Calculated properties

| formula | space group | system | method | remark | result | experiment |
|---|---|---|---|---|---|---|
| Ru4SiPd | P-6m2 | - | PBE | - | DOS near E_F (about ±0.2 eV) 1.342 states/eV per atom; spin polarisation near the Fermi level 5.70 %; maximum site-projected spin moment 0.654 μB | - |
| InAgSeS | I2₁2₁2₁ | - | PBE0@PBE | - | calculated E_g^dir 1.844 eV | - |
| Sr2OCl2 | Cmmm | at 3 GPa | r²SCAN | doubtful | hole eff. mass (directional harmonic avg.) 2.102 m_0 | - |
| CrMoN2 | Pmm2 | -1.5% biaxial strain in the (001) plane | PBEsol | - | maximum distance from N to its first-shell neighbors 2.112 Å; (001) out-of-plane strain 0.945 % | - |
| SnGe₂Se₂Te | P3m1 | +1.5% strain along the [112̄0] axis, no transverse cell relaxation | CHGNet 0.3.0 (machine-learned potential) | - | strain energy per atom -14.26 meV per atom; uniaxial stress (tension positive) 0.104 GPa | - |
| cubic perovskite barium titanate | - | - | PBEsol | - | density ρ 6.122 g/cm^3; mean nearest-neighbour distance 2.157 Å; unit cell dimension a 3.984 Å; average distance from the Ti site to its 6 nearest neighbors 1.992 Å | density 6 g/cm³ (cubic perovskite), a = 4 Å (cubic perovskite, approximate) |
| CaSrPI | Pmm2 | - | PET-OMAD-S (machine-learned potential) | - | V/N 41 Å³/atom | - |
| ScAlO₃ (scandium aluminate) | R32 | +1.2% uniaxial deformation along [0001] | PBE | - | unit cell dimension a 5.094 Å; cell length c 13.89 Å; density ρ 3.829 g/cm^3; mean nearest-neighbour distance 1.979 Å; shortest Sc–X distance (X in the first shell) 2.029 Å; maximum distance from Sc to its first-shell neighbors 2.217 Å | unstrained ScAlO3 (perovskite, Pnma): density 4.28 g/cm³ |
| NiPtGe | Pm | +1% uniaxial deformation along [001] | PBEsol | - | V/N 14 Å³/atom | - |
| ordered Mo₀.₅W₀.₅S₂ | - | two-dimensional (2D) nanosheet, +4.5% in-plane uniaxial strain perpendicular to the shortest lattice vector | RPBE | - | hole eff. mass (directional harmonic avg.) 1.815 m_0; strain energy per atom 21.05 meV per atom; uniaxial stress as force per unit width (positive for tension) 4.946 N/m | - |
| InB3P4 | P-43m | - | PET-OMAD-S (machine-learned potential) | - | V/N 15 Å³/atom | - |
| Ru₃WN₄ | P3̄m1 | - | PET-MAD-S 1.6 (machine-learned potential) | - | V/N 10 Å³/atom | - |
| CdZn2O3 | Imm2 | +1% biaxial strain in the (001) plane | PET-MAD-S 1.6 (machine-learned potential) | - | strain energy per atom 0.514 meV per atom; mean in-plane stress σ_∥ (positive = tensile) 0.608 GPa | - |
| ScLuMg₆ | P6̄m2 | - | PBE | doubtful: it includes the strain energy of another functional's geometry | formation energy per atom 0.0 eV atom⁻¹ | - |
| SnBiSbSe4 | - | sheet | PBEsol | - | mean nearest-neighbour distance 2.870 Å; thickness excluding van der Waals radii 10.39 Å; unit cell dimension a 4.091 Å; average distance from the Se site to its first coordination shell 2.932 Å | - |
| Ti2HfCN2 | P3m1 | -1% biaxial strain in the (0001) plane | vdW-DF2 | - | V/N 11 Å³/atom | - |
| Pd₄PtCo₄Fe₃ | Pmm2 | -2.25% biaxial strain parallel to (010) | vdW-DF2 | - | DOS near E_F (about ±0.4 eV) 0.793 states/eV per atom; spin polarisation near the Fermi level -59.88 %; maximum site-projected spin moment 2.921 μB | - |
| NbTaAl₂O₈ | Pnc2 | (100)-plane biaxial strain: +1.5%, cell clamped out of plane | PBEsol | - | hole eff. mass (directional harmonic avg.) 1.462 m_0; strain energy per atom 7.221 meV per atom; mean in-plane stress σ_∥ (positive = tensile) 7.980 GPa | - |
| W₂ThLaB₈ | Amm2 | -1.5% biaxial strain parallel to (001) | r2SCAN+D3(BJ)-ATM+SOC | - | DOS near E_F (about ±0.4 eV) 0.219 states/eV per atom; strain energy per atom 8.485 meV per atom; mean in-plane stress σ_∥ (positive = tensile) -8.328 GPa | - |
| body-centered cubic vanadium | - | - | MACE-MPA-0 (machine-learned potential) | - | compression modulus 185 GPa | bulk modulus 156 GPa (polycrystal, 298 K) |
| In₂Sc₂BiYN₆ | C2 | at a pressure of 2 GPa | PBE | - | unit cell dimension a 5.856 Å; length of lattice vector b 10.03 Å; cell length c 5.847 Å; density ρ 7.238 g/cm^3; mean nearest-neighbour distance 2.287 Å; average distance from the Bi site to its 4 nearest neighbors 2.456 Å | - |
| Sn₂CaSrO₆ | P4/mmm | - | MACE-MPA-0 (machine-learned potential) | - | single-crystal elastic constant C44 70.74 GPa; Voigt-Reuss-Hill Poisson ratio ν_VRH 0.262; v_L (polycrystal) 6.758 km/s; v_t (polycrystal) 3.840 km/s; elastic Debye temperature θ_D 531.6 K | - |
| Ca₃GeS | Imma | -4.5% strain along the [010] axis, no transverse cell relaxation | HSE06@PBE | - | calculated E_g^dir 1.190 eV | - |
| BaFCl | P4/nmm | - | LDA | - | V/N 22 Å³/atom | volume 23.56 Å³/atom (diffraction) |
| AlGa₆Sb₇ | R3m | +2.4% uniaxial deformation along [0001] | PET-OMat-S (machine-learned potential) | - | V/N 31 Å³/atom | - |
| Sn₂Na | I4/mmm | - | SevenNet-0 (machine-learned potential) | - | V/N 28 Å³/atom | Sn2Na (C2/m): volume 28.91 Å³/atom (150 K, diffraction) |
| ScIn₅N₆ | P31m | with the lattice vectors of In₅AlN₆ | r²SCAN | - | compression modulus 179 GPa | - |
| Hf5FeSb2 | I4/mcm | - | PBE | - | V/N 21 Å³/atom | - |
| thortveitite-type indium germanate | C2/m | +2.4% uniaxial deformation along [001] | PBEsol | - | hole eff. mass (directional harmonic avg.) 1.329 m_0; strain energy per atom 3.107 meV per atom; uniaxial stress (tension positive) 3.254 GPa | - |
| WS₂ (tungsten disulfide) | - | two-dimensional (2D) nanosheet, ε_biax = +2% in plane | PBE | - | calculated E_g^dir 1.683 eV | - |
| SnZn3Se2Te2 | Pm | - | rev-vdW-DF2 | - | average distance from the Zn site to its 3 nearest neighbors 2.712 Å | - |
| Al3P2As | P3m1 | -0.75% uniaxial strain along [0001] | GFN1-xTB (tight binding) | - | minimum optical phonon frequency ω_min at the Γ point (imaginary modes negative) 59.88 cm^-1 | - |